Simulation summary

At the r2SCAN level, Y3RhAl5 in P-62m shows a D_calc of 4.54 g/cm^3, an E_compound − E_competing phases of 1 meV atom⁻¹, a crystal binding energy relative to isolated atoms of 4.69 eV per atom and a density of states at the Fermi level of 0.35 per eV per atom.
At the r2SCAN level, Dy4MoAl7 in F-43m, No. 216 shows a heat of formation of -0.5 eV per atom.
At the r2SCAN level, CdCrO3(SO4) in P-1, No. 2 shows a D_calc of 3.33 g/cm^3 and a crystal binding energy relative to isolated atoms of 4.30 eV per atom.
At the r2SCAN level, CaAlPO in P4/nmm (remark: the magnetic order is undecided) shows a largest atomic magnetic moment of 0.13 μB, a saturation magnetisation μ_0M_s of 0.02 T, a magnitude of the spin polarization at the Fermi level of 80 % and an E(lowest non-FM order) − E(FM) of 4 meV per magnetic atom.
At the r2SCAN+U level, Y2MnFeO6 in P2_1/c, No. 14 shows a magnetization M of 0.0 Bohr magnetons per atom.
According to r2SCAN+U, MgFeMo2O8 in P1 has a D_calc of 5.01 g/cm^3 and an E_compound − E_competing phases of 1 meV atom⁻¹.
At the PBE level, CsMgP in P6_3/mmc, No. 194 shows a heat of formation of -0.5 eV per atom.
According to r2SCAN+rVV10, PrThAsTe in R3m, No. 160 has a K0 of 77 GPa.
At the r2SCAN level, SiAsH in Pna2_1, No. 33 shows a calculated smallest valence-to-conduction band separation at the same k-point of 0.75 eV.
At the PBE level, GdPt2Sn in P63/mmc shows an elastic shear modulus of 45.2 GPa and a Young's modulus E of 121 GPa.
According to r2SCAN, KHgBO3 in P2_1/m, No. 11 has a magnetization M of 0.0 Bohr magnetons per atom.
At the r2SCAN level, NaLuSe2 in R-3m, No. 166 shows an atomic volume of 25 A^3/atom.
At the r2SCAN level, Mg3Au5 in Cmmm, No. 65 shows an energy released on N2 uptake of 1.57 eV per molecule and a first-step N2 uptake by mass of 1.2 %.
At the r2SCAN level, Na3Mn4O8 in C2/m, No. 12 shows a calculated smallest valence-to-conduction band separation at the same k-point of 1.20 eV.
According to r2SCAN+rVV10, double perovskite Pb2FeMoO6 has a heat of formation of -1.7 eV per atom.
At the PBE level, ZrGeO4 in I4_1/a, No. 88 shows a K0 of 202 GPa. In experiments on it, the bulk modulus is 238 GPa (high-pressure angle-dispersive powder X-ray diffraction).
At the r2SCAN level, V4MoC4 in I4/m, No. 87 shows a D_calc of 6.41 g/cm^3, a crystal binding energy relative to isolated atoms of 6.61 eV per atom and a density of states at the Fermi level of 0.481 per eV per atom.
At the r2SCAN+rVV10 level, MgMn2Sb2 in P4_2/nmc, No. 137 shows a D_calc of 4.73 g/cm^3 and a crystal binding energy relative to isolated atoms of 3.12 eV per atom.
According to r2SCAN, CdCl2-type ZnBr2 has an atomic volume of 26 A^3/atom. In experiments on ZnBr2 (I41/acd), the volume is 29.42 Å³/atom (diffraction).
According to r2SCAN+rVV10, CsScBr3 in P6_3/mmc, No. 194 has a largest atomic magnetic moment of 0.35 μB, a saturation magnetisation μ_0M_s of 0.00 T, a magnitude of the spin polarization at the Fermi level of 0.0 % and an E(lowest non-FM order) − E(FM) of -5.9 meV per magnetic atom.
According to r2SCAN, FeVF6 in P21/c has a D_calc of 3.56 g/cm^3, an E_compound − E_competing phases of -3 meV atom⁻¹ and a crystal binding energy relative to isolated atoms of 4.78 eV per atom.
At the r2SCAN+rVV10 level, K2Mn3S4 in P2/c, No. 13 shows an atomic volume of 23 A^3/atom.
According to r2SCAN0, beta1-K2ThF6 has an atomic volume of 16 A^3/atom.
At the r2SCAN level, CaNiF6 in P-31c, No. 163 shows an atomic volume of 13 A^3/atom.
According to PBE, Tl4SiS4 in F-43m, No. 216 has a heat of formation of -0.4 eV per atom.
According to HSE06, Li2V3O7 in P1, No. 1 has a largest atomic magnetic moment of 0.75 μB, a saturation magnetisation μ_0M_s of 0.00 T and an E(lowest non-FM order) − E(FM) of -3 meV per magnetic atom.
According to r2SCAN+rVV10, Rb2Pb2TeSe2 in C2/c, No. 15 has a heat of formation of -0.9 eV per atom.
At the r2SCAN+rVV10 level, RbFe2Br2F5 in I4/mmm, No. 139 shows an elastic shear modulus of 22.1 GPa and a Young's modulus E of 54.9 GPa.
At the DD-r2SCANH with spin-orbit coupling level, CsLuBiF7 in Cmcm, No. 63 shows a minimum direct energy gap less the fundamental gap with the dielectric-dependent hybrid DD-r²SCANH of 0.01 eV.
According to a test of r2SCAN's magnetic order (no splitting calculated), Na2CuF4 in P21/c has a HSE06 mean altermagnetic band splitting of 0.000 eV.
According to r2SCAN+rVV10, Tl2SnAs2O6 in P-3m1, No. 164 has an atomic volume of 17 A^3/atom.
At the PBEsol+DMFT at 600 K with a fixed double counting, paramagnetic level, NbMnP in Pnma, No. 62 (double counting: fixed, kelvin: 600) shows a band gap of the paramagnetic state from DMFT of 0.0 eV, a mass renormalisation factor within DMFT of 3.1, a γ per formula unit (DMFT) of 38.9 mJ/(mol K²), a maximum persistent local moment μ_loc (one Cartesian component, paramagnetic DMFT) of 1.4 μB and a largest instantaneous local magnetic moment along one axis from DMFT of 2.34 μB.